Calculated properties

Y2HfZrN2O4 (space group C2) was studied in HSE06, where its theoretical lowest direct bandgap equals 4.165 eV. Within HSE06, intermetallic LiNbOsSn (space group F-43m) is found to have an a-axis length of 6.301 Å, a ρ of 10.86 g/cm3, an average nearest-neighbor distance of 2.728 Å and an avg. distance from Os to its 8 NNs of 2.728 Å. Within HSE06, Lu8Si5C (space group I-4) is found to have a theoretical bandgap energy of 0.0 eV. SrCo2B2N (space group I4/mmm) (external pressure of 5 GPa) was studied in HSE06, where its near-Fermi-level density of states (DOS, window half-width ≈ 0.2 eV) equals 0.220 states/eV per atom. In3Al2P2Bi3 (space group R3m) was studied in HISS, where its atomic volume equals 30 Å³ per atom. Within LDA, TaNb3PN3 (space group Cm) is found to have a near-Fermi-level density of states (DOS, window half-width ≈ 0.4 eV) of 0.137 states/eV per atom. Within PBEsol, L21 TaCo2Ga (-3.6% (001) biaxial strain) is found to have a min. optical phonon freq. at Γ (imag. as negative) of 158.2 cm^-1. Within PBEsol, Sc2Au3Ag (space group P4mm) is found to have a resistivity ρ at 300 K of 11 μΩ cm. Eu2Bi3 (space group Immm) was studied in PBEsol, where its net spin moment equals 2.7 Bohr magnetons per atom. Within optB86b-vdW, K2PdS2 (potassium palladium sulfide) (space group Immm) is found to have an atomic volume of 24 Å³ per atom. Au3Sn4 (space group C2/m) was studied in HSE06, where its Debye temperature derived from elastic moduli equals 154.3 K. Within LDA, CsZnAgSe2 (cesium zinc silver selenide) (space group Cmme) is found to have a bulk elastic modulus of 27 GPa. intermetallic Ag5Cu3 (space group P4/mmm) (+0.75% [110] uniaxial strain) was studied in PBEsol, where its near-Fermi-level density of states (DOS, window half-width ≈ 0.2 eV) equals 0.277 states/eV per atom, its E_strained − E_unstrained equals 0.260 meV atom⁻¹ and its uniaxial tensile stress (negative in compression) equals 0.485 GPa. 6H-SiC was studied in MEAM (force field), where its atomic volume equals 10 Å³ per atom. When it is measured, the volume is 10.36 Å³/atom (6-layer polytype, diffraction). Within PBEsol, MgAgVO4 (space group I-4) is found to have a hole conductivity effective mass (directional harmonic mean) of 1.934 m0, an isotropic shear modulus μ (Hill approximation) of 17.15 GPa, a polycrystalline Young's modulus (Hill) of 46.53 GPa, an elastic stiffness coefficient c11 of 78.88 GPa and an elastic stiffness coefficient c12 of 53.79 GPa. Within SCAN, tau-MnAl (space group P4/mmm) (-2.4% (110) biaxial strain) is found to have a net spin moment of 1.3 Bohr magnetons per atom. Within PBEsol, WO3 (space group P-421m) (-2.25% biaxial strain in the (100) plane, other dimensions held) is found to have an E_strained − E_unstrained of 11.28 meV atom⁻¹ and an average in-plane stress (tensile positive) of -0.575 GPa. Within r2SCAN+rVV10, SnGeSi2O8 (space group Cmmm) is found to have a m_e* of 0.33 m0. Within RS-DDH, Hf3TiO8 (hafnium titanium oxide) (space group C2/m) (-1.6% (001) biaxial strain) is found to have a theoretical bandgap energy of 4.6 eV. W10AgAu (space group C2/m) was studied in LDA, where its near-Fermi-level density of states (DOS, window half-width ≈ 0.4 eV) equals 0.675 states/eV per atom. intermetallic V3Al (space group Pm-3n) was studied in PBEsol+DMFT, where its maximum long-time d-shell magnetic moment in the paramagnetic phase equals 0.471 μ_B, its largest instantaneous d-electron local moment equals 1.947 μ_B and its quasi-particle mass in units of the bare band mass equals 1.424. Within DD-RSH-CAM, ScBi2SbS6 (space group P1) (+1.2% uniaxial strain along [001]) is found to have a theoretical bandgap energy of 2.5 eV. BiSbO4 (space group I41/a) was studied in PET-OMat-S+D3(BJ) (machine-learned potential), where its highest Γ-point phonon frequency of the simulation cell equals 689.9 cm^-1. Within PBEsol, Mg4HgS5 (space group R3m) (remark: doubtful) is found to have a static dielectric constant of 9. Sr2LaRu3O9 (space group P-3m1) was studied in PBEsol, where its atomic volume equals 12 Å³ per atom. Within OFR2, Co2AlGe2 (space group P-3m1) (on the lattice of Co2AlSi2) is found to have a near-Fermi-level density of states (DOS, window half-width ≈ 0.2 eV) of 0.312 states/eV per atom. Within PBEsol, FeCN2 (space group P-6m2) is found to have an atomic volume of 10 Å³ per atom. As measured, FeCN2 (P63/mmc) has a volume of 10.87 Å³/atom (293 K, diffraction). Within r2SCAN, Ti4IrPd (space group P4/mmm) is found to have an atomic volume of 16 Å³ per atom. Within HSE06, Sr2PtNi3 (space group R-3m) is found to have a near-Fermi-level density of states (DOS, window half-width ≈ 0.2 eV) of 0.351 states/eV per atom. intermetallic AuInGa2 (space group P4/mmm) (in the AuInSn2 lattice) was studied in rSCAN, where its near-Fermi-level density of states (DOS, window half-width ≈ 0.2 eV) equals 0.451 states/eV per atom. Within DSH, ferroelectric orthorhombic HfO2 (external pressure of 10 GPa) is found to have a theoretical lowest direct bandgap of 7.227 eV. In the lab, HfO2 (monoclinic, P21/c) at ambient pressure shows a smallest direct gap of 5.61 eV (powder, 300 K, diffuse reflectance). Within PBEsol, Rb3K2AgO2Te (space group P-4m2) is found to have an isotropic shear modulus μ (Hill approximation) of 10.04 GPa, a polycrystalline Young's modulus (Hill) of 26.24 GPa, a highest Γ-point phonon frequency of the simulation cell of 530.5 cm^-1, a mixing energy relative to Rb5AgO2Te and K5AgO2Te in the P4/mmm structure of 5.618 meV atom⁻¹, a ν_VRH of 0.306 and a longitudinal sound velocity v_l (polycrystalline) of 3.203 km/s.